DFT results

compound; space group; lab value; theory; remark; result
C15 Fe2Lu; -; -; DFT-HSE06; -; E_f 0.0 eV atom⁻¹
Sc2CdS4; Fd-3m, no. 227; -; revPBE+D3; -; E_f -1.6 eV atom⁻¹
Pb2Pd; I4/mcm, no. 140; -; OFR2; -; E_f -0.2 eV atom⁻¹
wurtzite CdSe; P6_3mc, no. 186; zone-centre LO phonon = 213 cm⁻¹ (wurtzite, A1, Raman); HSE06+D3; -; highest zone-centre mode frequency (LO/TO splitting included) 215 cm^-1
CaB6; Pm-3m; -; revPBE+D3; -; "elastic constant C33 456 GPa; elastic constant C44 41.5 GPa; elastic constant C66 41.5 GPa"
MgNaF3; Pnma, no. 62; volume = 11.15 Å³/atom (4 K, diffraction); DFT (LDA); -; cell volume per atom 11 Å³/atom
La2O2Te; I4/mmm, no. 139; volume = 22.26 Å³/atom (diffraction); DFT-r2SCAN; -; cell volume per atom 22 Å³/atom
CsCl-type AgLa; -; C44 = 20.9 GPa (270 K, elastic constant measurement); B3LYP; -; "elastic constant C33 72.8 GPa; elastic constant C44 20.8 GPa; elastic constant C66 20.8 GPa"
chalcopyrite AgFeSe2; I-42d; -; vdW-DF2; -; "lattice parameter a 6.128 Å; c-axis lattice parameter 11.310 Å"
URu2Si2; I4/mmm; highest zone-centre phonon = 434 cm⁻¹ (body-centred tetragonal, single crystal, 300 K, Raman scattering); DFT-HSE06; without LO-TO splitting; ω_max(Γ) 418 cm^-1
6H-perovskite ZnBa3Sb2O9; -; -; revPBE; -; calculated E_gap 1.9 eV
CuCdSe2O6; P2_1/c, no. 14; -; r2SCAN+U; -; "lattice parameter a 7.512 Å; unit-cell parameter b 10.457 Å; c-axis lattice parameter 7.289 Å; angle β between lattice vectors a and c 93.83 deg"
lanthanum orthoferrite (FeLaO3); -; ordered moment = 4.6 μB (orthorhombic perovskite, for Fe); DFT-PBE; -; μ_spin(Fe) 3.56 μ_B
pyrophanite (TiMnO3); R-3, no. 148; ordered moment = 4.529 μB (for Mn, 5 K, neutron powder diffraction); BEEF-vdW; -; μ_spin(Mn) 4.03 μ_B
cubic V2FeO4; -; a = 8.49 Å (H1_1 (spinel type), diffraction); r2SCAN+rVV10; -; lattice parameter a 8.354 Å
face-centered cubic Au; -; shear modulus = 28 GPa (fcc, 293 K), Young's modulus = 74.5 GPa (polycrystal, cast), Poisson's ratio = 0.42 (fcc, as drawn), C11 = 186 GPa (fcc), C12 = 157 GPa (fcc); PBE+D3; -; "G (polycrystalline average) 24.8 GPa; orientation-averaged Young's modulus 70.7 GPa; isotropic transverse contraction ratio 0.428; elastic constant C11 182 GPa; elastic constant C12 154 GPa; elastic constant C13 154 GPa"